r²SCAN predicts that In3PAs2 (space group Pmm2, no. 25) (+1% isotropic strain within the (001) plane) has a cell volume per atom of 27.8 A^3/atom.
PBE+U gives SnCo7O12 (space group R-3, no. 148) a cell volume per atom of 9.2 A^3/atom.
Experimentally, KSbO3 (R-3) has a volume of 15.11 Å³/atom (diffraction). PBEsol predicts that KSbO3 (space group Pnma, no. 62) has a cell volume per atom of 12.6 A^3/atom.
r2SCAN+rVV10 predicts that IrAl2 (space group I4/mmm) has a cell volume per atom of 14.1 A^3/atom.